First-principles data

A sheet of W12PS11Se12 was studied in PBEsol, where its maximum local spin moment equals 0.132 μ_B. Within r2SCAN+rVV10, Sb substituting for Zn (site 1 of 3) in Mg3Zn3S5Se [P3m1] (1 in 12) is found to have a maximum local spin moment of 0.253 μ_B. Within PBE+U, CoFe₂O₄ [Fd-3m, No. 227] is found to have a maximum local spin moment of 4.219 μ_B. Within SCAN, MnCr₂S₄ [Fd-3m, No. 227] is found to have a maximum local spin moment of 4.170 μ_B. As measured, it has an ordered moment of 4.7 μB (for Mn, at 4.2 K, by neutron diffraction). N incorporated on the O sublattice in rutile GeO₂ (1/16 substitution) was studied in PBE (remark: doubtful), where its maximum local spin moment equals 0.304 μ_B. A (11-20)-oriented surface of AgCrSeTe [R3m, No. 160] (5.6 Å thin film) was studied in LDA, where its maximum local spin moment equals 2.853 μ_B. KCrO₂ [C2/m, No. 12] was studied in r²SCAN, where its maximum local spin moment equals 2.443 μ_B. Sr2CoMnO5 [P4/mmm] was studied in WC, where its maximum local spin moment equals 2.894 μ_B.